Computed values

## monoclinic dinitrogen tetroxide
rev-vdW-DF2 results
cell volume per atom: 13.3 Å³/atom
experiment: volume = 13.54 Å³/atom (228 K, diffraction)

## VNaSO₃F₄ in P2₁/m, No. 11
r2SCAN+U results
remark: the magnetic order is undecided
largest local moment: 1.50 μB
saturation magnetization: 0.15 T
ferromagnetic stabilization energy relative to the lowest competing magnetic order: 0.0 meV per magnetic atom